{"compound": "Ca5B3O9F", "space_group": "Cm", "system": "+0.75% axial strain in the [010] direction", "method": "DFT-r2SCAN", "atomic volume [Å³ per atom]": 13, "lab value": "unstrained Ca5B3O9F (Cm): volume 12.59 Å³/atom (diffraction)"}
{"compound": "Y2Hf3TiIr4", "space_group": "C222", "method": "DFT-r2SCAN", "atomic volume [Å³ per atom]": 21}
{"compound": "Sc6AlN7", "space_group": "Immm", "system": "biaxial ε∥ = -0.8%, (001) plane", "method": "DFT-HSE06", "atomic volume [Å³ per atom]": 11}
{"compound": "Mg2SnGeSe6", "space_group": "R3", "method": "DFT-PBEsol", "atomic volume [Å³ per atom]": 23}
{"compound": "Ga3AlN2As2", "space_group": "R3m", "method": "PET-OMat-S (machine-learned potential)", "atomic volume [Å³ per atom]": 17}
{"compound": "Ge3SnO8", "space_group": "Pmmm", "method": "DFT-PBEsol", "atomic volume [Å³ per atom]": 10}
{"compound": "VFe2ScN", "space_group": "P4/mmm", "method": "TM", "atomic volume [Å³ per atom]": 12}
{"compound": "Mg2Zn4Se5Te", "space_group": "P3", "method": "r2SCANh+SOC", "atomic volume [Å³ per atom]": 25}
{"compound": "Na2ThPbSeS3", "space_group": "Pm", "method": "r2SCANh+SOC", "atomic volume [Å³ per atom]": 26}
{"compound": "SbCu", "space_group": "P63/mmc", "method": "PET-OMat-S (machine-learned potential)", "atomic volume [Å³ per atom]": 20}
{"compound": "RhO2F6", "space_group": "P-1", "method": "rVV10", "atomic volume [Å³ per atom]": 13, "lab value": "volume 12.90 Å³/atom (diffraction)"}
{"compound": "K2AlF6", "space_group": "P-3m1", "method": "BEEF-vdW", "atomic volume [Å³ per atom]": 15}
{"compound": "Ge2Bi2S5", "space_group": "P-3m1", "method": "BEEF-vdW", "atomic volume [Å³ per atom]": 25}
{"compound": "InGa4P5", "space_group": "R3m", "method": "DFT-r2SCAN", "atomic volume [Å³ per atom]": 21}
{"compound": "LuPdSi", "space_group": "P6_3/mmc", "method": "N12", "atomic volume [Å³ per atom]": 18}
{"compound": "La2AsSe", "space_group": "P4/mmm", "method": "DFT-r2SCAN", "atomic volume [Å³ per atom]": 29}
{"compound": "Cd4Zn3S6Se", "space_group": "R3m", "method": "DFT-HSE06", "atomic volume [Å³ per atom]": 24}
{"compound": "BaPtWO6", "space_group": "P312", "method": "DFT-PBEsol", "atomic volume [Å³ per atom]": 15}
{"compound": "Ti6W3Ni2Pd", "space_group": "Immm", "method": "SevenNet-l3i5 (machine-learned potential)", "atomic volume [Å³ per atom]": 15}
{"compound": "Mo2O3", "space_group": "R-3c", "method": "HSEsol+SOC", "atomic volume [Å³ per atom]": 10}
{"compound": "MgHg2Cd3S3Te3", "space_group": "P31m", "method": "DFT-HSE06", "atomic volume [Å³ per atom]": 30}
{"compound": "ZnCrF6", "space_group": "R-3", "system": "-2.4% axial strain in the [0001] direction", "method": "MACE-MPA-0 (machine-learned potential)", "atomic volume [Å³ per atom]": 14}
{"compound": "MgTi4AlC2", "space_group": "P-6m2", "method": "DFT-r2SCAN", "atomic volume [Å³ per atom]": 15}
{"compound": "AgCuCdSiTe4", "space_group": "I-4", "method": "HSEsol", "atomic volume [Å³ per atom]": 29}